DFT results

## perovskite potassium cobalt fluoride
r2SCAN+U results
V/N: 13.4 Å^3/atom
experiment: volume = 13.49 Å³/atom (diffraction)

## α-manganese(III) oxide in Pbca
PBEsol results
V/N: 10.0 Å^3/atom
experiment: volume = 10.43 Å³/atom (diffraction)

## K3Ta2AsSe11 in Cc
PBE0 results
V/N: 29.6 Å^3/atom
experiment: volume = 27.78 Å³/atom (diffraction)

## PrNi in Cmcm
PBEsol results
V/N: 21.3 Å^3/atom
experiment: volume = 22.06 Å³/atom (diffraction)

## monoclinic chromium(II) sulfide
vdW-DF3-opt2 results
V/N: 13.8 Å^3/atom
experiment: CrS (P63/mmc): volume = 14.81 Å³/atom (diffraction)

## YAu₂ in I4/mmm
HSE06 results
V/N: 20.9 Å^3/atom

## carlinite (thallium(I) sulfide)
rVV10 results
V/N: 30.7 Å^3/atom
experiment: volume = 28.91 Å³/atom (diffraction)

## C14 ScMn2 in P63/mmc
MS2 results
V/N: 15.3 Å^3/atom

## GdRh in Pm3̄m
rVV10 results
V/N: 21.1 Å^3/atom
experiment: volume = 20.27 Å³/atom (diffraction)

## Zn₃In₂S₆ in P3m1
revPBE+D3 results
V/N: 21.0 Å^3/atom
experiment: volume = 22.29 Å³/atom (diffraction)

## RbTiO(PO4) in Pna21
PBEsol results
V/N: 13.9 Å^3/atom
experiment: volume = 14.00 Å³/atom (diffraction)

## KTP-type thallium titanyl phosphate
HSE06+D3 results
remark: D3 may have made this false
V/N: 14.0 Å^3/atom
experiment: volume = 13.72 Å³/atom (293 K, diffraction)

## LiBaB₉O₁₅ in R3̄c
vdW-DF-cx results
V/N: 11.6 Å^3/atom
experiment: volume = 11.37 Å³/atom (293 K, diffraction)

## PrPt2 in Fd-3m
PBE results
V/N: 20.0 Å^3/atom
experiment: volume = 19.09 Å³/atom (diffraction)

## Tl-2212 in I4/mmm
optB88-vdW results
V/N: 14.9 Å^3/atom
experiment: volume = 14.52 Å³/atom (diffraction)

## zinc selenide
PET-OMATPES (a learned potential that was trained on r2SCAN), at its own relaxed structure and not DFT's results
V/N: 22.7 Å^3/atom
experiment: volume = 22.76 Å³/atom (diffraction)

## GdScS₃ in Pnma
PBE results
V/N: 21.7 Å^3/atom
experiment: volume = 21.24 Å³/atom (diffraction)

## Ga₄SnSe₇ in Pc
HSEsol results
V/N: 26.1 Å^3/atom
experiment: volume = 26.25 Å³/atom (293 K, diffraction)

## K3CdB5O10 in P21/c
vdW-DF-cx results
V/N: 13.7 Å^3/atom
experiment: volume = 13.75 Å³/atom (296 K, diffraction)

## inyoite (CaB₃O₃(OH)₅·4H₂O)
r2SCANh results
V/N: 8.3 Å^3/atom

## RhSn₂ in I4/mcm
LAK results
V/N: 20.9 Å^3/atom
experiment: volume = 19.37 Å³/atom (diffraction)

## AuCl3 in P21/c
vdW-DF3-opt2 results
V/N: 25.7 Å^3/atom
experiment: volume = 26.81 Å³/atom (diffraction)

## cotunnite-type thorium disulfide
PBE0 results
V/N: 22.3 Å^3/atom
experiment: volume = 22.25 Å³/atom (diffraction)

## ZnWO4 in P2/c
BEEF-vdW results
V/N: 11.5 Å^3/atom
experiment: volume = 11.03 Å³/atom (diffraction)